Computed values

DFT (PBEsol) run on TaFeB [Cmcm, #63], at 8 GPa finished: D(E) averaged from about 0.2 eV below to about 0.2 eV above EF = 0.368 states/eV per atom, spin polarisation near the Fermi level = -4.23 %, largest on-site spin moment = 2.001 μ_B
AM05 run on Sc2InGa2N5 [P-1, #2], P-1 order with 56% unlike pairs (remark: doubtful: it includes the strain energy of another functional's geometry) finished: ΔE relative to the C2/m configuration = -1.079 meV atom⁻¹
DFT (PBEsol) run on Be2SSe [I-42d], -2% biaxial strain in the (100) plane finished: computed minimum vertical band gap = 2.392 eV
DFT (PBEsol) run on tetragonal ZrO2, +2.25% shear strain between [100] and [001] finished: electron effective mass = 0.75 m_e
MACE-MPA-0 (machine-learned potential) run on CoNiCu [I4mm] finished: elastic Debye temperature θD = 440.6 K
MACE-MPA-0 (machine-learned potential) run on CaCdZnSi2 [I-4m2, #119] finished: lowest zone-centre optic mode frequency (negative when imaginary) = 52.61 cm⁻¹
PBEsol+D3(BJ) run on C28F14S2 [P-1, #2] (remark: doubtful) finished: electron effective mass = 6.85 m_e
WC run on KTi2PbO6 [C2/c] finished: D(E) averaged from about 0.4 eV below to about 0.4 eV above EF = 0.207 states/eV per atom
DFT (PBEsol) run on Ca3WO6 [P21/c, #14], +1.2% uniaxial strain along [100] finished: electron effective mass = 1.08 m_e
DFT-LDA run on wurtzite CdS, +3% shear strain between [0001] and [11-20] finished: energy relative to the unstrained structure = 1.025 meV atom⁻¹, shear stress component = 0.452 GPa
SCAN run on MgAg2SnS4 [P-42m, #111] finished: computed minimum vertical band gap = 0.840 eV
optB88-vdW run on NaSbO3 [Cmcm, #63], +2% uniaxial strain along [010], other dimensions held finished: computed minimum vertical band gap = 0.923 eV [measured: unstrained NaSbO3 (ilmenite, R-3): band gap 3.6 eV]
PET-MAD-S 1.6+D3(BJ) (machine-learned potential) run on Ga2TeS [R3m, #160] finished: isotropic shear modulus μ (Hill approximation) = 19.14 GPa, Hill-averaged Young's modulus = 47.88 GPa, elastic constant C11 = 85.31 GPa, elastic constant C12 = 23.17 GPa, elastic constant C13 = 11.81 GPa, elastic constant C33 = 43.29 GPa
r2SCAN meta-GGA run on Mn3FeCo4 [P4/mmm, #123] finished: total magnetic moment per atom = 2.14 μB/atom
HSE06 hybrid DFT run on Ba3ZnAs2O [P4/mmm, #123] finished: volume = 33.4 Å3/atom
r2SCAN meta-GGA run on Na2CrO4 [R-3, #148], -0.5% biaxial strain in the (0001) plane (remark: without LO-TO splitting) finished: highest phonon wavenumber at q = 0 (without LO–TO splitting) = 973 cm⁻¹
r2SCAN meta-GGA run on K2NaYCl6 [R-3, #148], -3% biaxial strain in the (0001) plane finished: optical transition energy (median) = 10.26 eV, energy relative to the unstrained structure = 6.827 meV atom⁻¹, average in-plane normal stress (+ tensile, − compressive) = -1.169 GPa
r2SCAN meta-GGA run on Ru9O10 [P-1] finished: volume = 11.0 Å3/atom
r2SCAN meta-GGA run on Co6TiSi4 [P-6m2, #187], at 8 GPa finished: volume = 11.0 Å3/atom
r2SCAN meta-GGA run on RbCuGe2 [P42/mmc, #131] (remark: doubtful: it relaxed to a cell whose proportions differ from the given one's by over 8%) finished: electron effective mass = 0.18 m_e
DFT (PBEsol) run on Ca2LuAu7P3 [I-4m2, #119] finished: volume = 19.3 Å3/atom
r2SCAN+rVV10 run on Ta2Ru4CoNi [P4/mmm], -2% uniaxial strain along [001] finished: D(E) averaged from about 0.2 eV below to about 0.2 eV above EF = 0.972 states/eV per atom
DFT (PBEsol) run on MgBe2Zn2S5 [R3m, #160], -1% biaxial strain in the (10-10) plane finished: computed minimum vertical band gap = 2.792 eV
DFT (PBEsol) run on NiWO4 [P2/c], -2% biaxial strain in the (010) plane finished: volume = 10.2 Å3/atom [measured: unstrained NiWO4 (P2/c): volume 10.65 Å³/atom (diffraction)]
EAM (force field) run on Pt3Ag5 [Cmmm, #65] finished: bulk modulus K = 146 GPa
r2SCAN meta-GGA run on SrCuMnGe2 [F222, #22], I-4m2 order finished: D(E) averaged from about 0.4 eV below to about 0.4 eV above EF = 0.291 states/eV per atom, spin polarisation near the Fermi level = 17.96 %, largest on-site spin moment = 3.911 μ_B
SevenNet-l3i5 (machine-learned potential) run on Y4CSn2 [I4/mmm, #139] finished: lowest zone-centre optic mode frequency (negative when imaginary) = 66.70 cm⁻¹
SOGGA run on CdZrO3 [Pnma, #62] finished: computed energy gap = 2.56 eV
DFT (PBEsol) run on Ca2ZrSnS6 [P21/c], -0.8% biaxial strain in the (001) plane finished: volume = 21.4 Å3/atom
HSE06 hybrid DFT run on Zr4HfCrN6 [C2/m] finished: volume = 12.8 Å3/atom
DFT (PBEsol) run on Co2WSi3 [P-4m2], +1.6% biaxial strain in the (001) plane (remark: doubtful: the gap is so narrow that the bands may be inverted) finished: directional harmonic mean hole mass ⟨1/mh*⟩⁻¹ = 0.528 m_e
DFT (PBEsol) run on YPt5 [Cm, #8] finished: volumetric mass density = 17.34 g/cc, ⟨dNN⟩ = 2.720 angstrom, cell parameter a = 9.073 angstrom, unit-cell edge length b = 5.257 angstrom, c-axis lattice parameter = 5.229 angstrom, lattice angle β of the conventional cell = 125.2 °